DFT results

Within PBE0@PBE, the (001) rock-salt thallium bromide surface [Fm-3m] (16.9 Å thick film) is found to have a computed minimum direct energy gap of 3.959 eV. In the lab, bulk TlBr (Pm-3m) shows a smallest direct gap of 3.05 eV (optical). Within GGA-PBE, the (11-20) intermetallic AlCo surface [P-6m2] (4.1 Å thick film) is found to have an electronic density of states near the Fermi level (within about 0.2 eV) of 1.296 states/eV per atom, a spin polarisation near the Fermi level of -51.32 % and a maximum site-projected spin moment of 1.190 Bohr magnetons. Within GGA-PBE, Mn2SbBi [P-6m2] is found to have an E_form of 0.11 eV/atom. Within GGA-PBE, the (11-20) PtSeTe surface [P3m1] (7.8 Å thick film) is found to have a work function of 4.94 eV. A substitutional Zr impurity at the Ta site in intermetallic TaMo4 [I4/m] (1-in-5 replacement) was studied in DFT-LDA, where its lattice parameter a equals 7.040 angstrom, its lattice parameter c equals 3.148 angstrom, its doped-site bond distance d_avg, averaged over the 8 nearest neighbours equals 2.767 angstrom and its relative variation of the volume per atom equals 0.653 %. A substitutional Al impurity at the Si site in SnSiS2Se2 [C2] (biaxial ε∥ = +3% on (001) ≡ {110}_tet, doping level 1/5) was studied in GGA-PBEsol (remark: doubtful: the moment doesn't fit the electron count, so bands are partly filled on this k-mesh), where its total spin moment per cell equals 0.650 Bohr magnetons and its maximum site-projected spin moment equals 0.099 Bohr magnetons. HfZrTaNb2N5 [Imm2] was studied in SCAN (remark: doubtful: it includes the strain energy of another functional's geometry), where its excess enthalpy over a mechanical mixture of Imm2 Zr2TaNb2N5 and Imm2 Hf2TaNb2N5 equals -0.584 meV atom⁻¹. A substitutional Sn impurity at the Sb site (5-fold site) in thorium diantimonide [Cmme] (1-in-16 doping, with +1.5% equibiaxial strain parallel to (110)) was studied in GGA-PBEsol, where its lattice parameter a equals 6.139 angstrom, its cell length b equals 6.267 angstrom, its lattice parameter c equals 9.134 angstrom, its doped-site bond distance d_avg, averaged over the 5 nearest neighbours equals 3.250 angstrom and its relative variation of the volume per atom equals 0.060 %. A (11-20)-oriented surface of ruthenium palladium silicide (RuPdSi4) [R-3m] (6.1 Å thick film) was studied in GGA-PBE, where its work function equals 4.63 eV. Within GGA-PBE, CdCuSb [F-43m] is found to have a lattice parameter a of 6.375 angstrom. In experiments on it, a = 6.275 Å (cubic). K4HfCS6 [Imm2] was studied in r2SCAN meta-GGA, where its mean atomic volume equals 28.9 A^3/atom. Within GGA-PBEsol, a (110)-oriented surface of iron nickel boride (FeNiB2) [Amm2] (6.2 Å thick film) is found to have a magnetization M of 0.12 Bohr magnetons per atom. intermetallic RhCoAl2 [P4/mmm] was studied in GGA-PBE, where its K0 equals 186 GPa. the (100) intermetallic Ru3Pt surface [Imm2] (8.1 Å thick film) was studied in MACE-MPA-0 (machine-learned potential), where its surface energy γ equals 2.78 J m⁻². A substitutional Zn impurity at the Cu site in CuAu-ordered copper indium sulfide (1-in-8 replacement) was studied in GGA-PBEsol, where its energy of substitution equals 0.14 eV. The (100) surface of ZrTiSi2 [Pmn21] (5.6 Å film) was studied in GGA-PBE, where its mean nearest-neighbor separation equals 2.504 angstrom, its height difference between the highest and lowest nuclei in the film equals 3.919 angstrom and its shortest nearest-neighbor distance equals 2.397 angstrom. the (001) scheelite-type hafnium germanate surface (10.6 Å thick film) was studied in GGA-PBE, where its surface energy γ equals 0.89 J m⁻². Within r2SCAN meta-GGA, a (11-20)-oriented surface of molybdenum chromium nitride (Mo3CrN4) [P-6m2] (5.6 Å thick film) (remark: doubtful) is found to have a surface energy γ of 2.39 J m⁻². Within RPBE, Ga8P5N3 [I4/mmm] (remark: doubtful: it includes the strain energy of another functional's geometry) is found to have an excess enthalpy over a mechanical mixture of Fm-3m GaN and Fm-3m GaP of 279.0 meV atom⁻¹. Within SevenNet-l3i5 (machine-learned potential), a substitutional Ga impurity at the Sn site in tin carbide [Fm-3m] (1-in-16 replacement) is found to have an energy of substitution of -0.28 eV. A (100) film of WP (about 9 Å thick, with N for the outermost P) was studied in GGA-PBE, where its work function equals 4.72 eV. Within GGA-PBE, an atomically thin sheet of Sc3SbTe6 is found to have a mean nearest-neighbor separation of 2.912 angstrom, a thickness d from the bottommost to the topmost atom of 7.058 angstrom, a lattice parameter a of 8.389 angstrom, an average distance between Sc and its 6 nearest neighbours of 2.968 angstrom and an average distance between Sb and its 6 nearest neighbours of 3.077 angstrom. Al4SbPAs2 [Pm] was studied in GGA-PBEsol, where its E_form equals -0.36 eV/atom. Cd2MgZnS3Te [Pm] was studied in r2SCAN meta-GGA, where its maximum phonon frequency at Γ (simulation cell) equals 327.5 cm^-1 and its excess enthalpy over a mechanical mixture of Pm Cd2Zn2S3Te and Pm Cd2Mg2S3Te equals -22.35 meV atom⁻¹.